Simulation summary

At the GGA-PBEsol level, SnSi3O8 [C2/m, No. 12] shows an energy of formation of -2.5 eV/atom.
According to HSEsol, t-zirconium oxide has a theoretical smallest direct gap of 5.806 eV. When ZrO2 (tetragonal, P42/nmc) is measured, the smallest direct gap is 5.87 eV (film, nanostructure, 5 nm layers in Al2O3 nanolaminate, Al2O3 absorption subtracted, optical transmission and reflection).
According to r²SCAN, the Al2Ru(100) surface [I4/mmm, No. 139] (12.5 Å film) has a theoretical band gap of 0.0 eV. Measurements on bulk Al2Ru (Fddd) find a band gap of 0.3 eV (polycrystal, 95% dense, Arrhenius fit of resistivity above 500 K).
According to GGA-PBE, RuWAl [P3m1, No. 156] has a lattice constant a of 2.826 Å, a lattice constant c of 6.525 Å, a density of 11.48 g/cm³, a mean distance to the nearest neighbour of 2.665 Å and a shortest distance between two atoms of 2.662 Å.
According to GGA-PBE, the (101) surface of CuAl2-type Ta2Ni [I4/mcm] (5.7 Å film) has a surface energy of 2.7 J/m2.
According to PET-OMAD-S (machine-learned potential), a S substitutional on N (site 2 of 2) in Hf5C2N3 [C2/m, No. 12] (1 in 9) has a substitution energy of 1.9 eV.
At the optB88-vdW level, Fe3Mn [Cmmm, No. 65] shows an energy of formation of 0.0 eV/atom.
According to GGA-PBEsol, the (11-20) surface of In4GaAs5 [R3m] (6.4 Å film) has an electron affinity of 4.6 eV.
According to LDA, a neutral Al-on-As antisite defect in zinc-blende aluminium arsenide [F-43m, No. 216] (32-atom cell) (remark: doubtful: the moment doesn't fit the electron count, so bands are partly filled on this k-mesh) has a net spin moment of the cell of 0.885 μB and a largest spin moment on one atom of 0.086 μB.
At the HSE03 level, the (11-20) surface of silver hydrogen difluoride (AgHF2) [R-3m, No. 166] (7.4 Å film) shows a theoretical band gap of 3.6 eV.
At the PET-OMat-S (machine-learned potential) level, a neutral Hf monovacancy in VTiHfN3 [P3m1, No. 156] (24-atom cell, from the pure elements) shows a defect formation energy of 2.5 eV.
At the GGA-PBEsol level, HfSnSi2O8 [I-4m2] shows a hole mass (harmonic mean over directions) of 2.212 m_e, a shear modulus (Hill average) of 99.84 GPa, a Young's modulus (Hill average) of 259.7 GPa, a highest zone-centre vibration of the computed cell of 999.4 cm⁻¹, an energy of mixing from HfSiO4 and SnSiO4 in the I41/amd structure of -5.817 meV/atom and a Poisson's ratio (Hill average) of 0.300.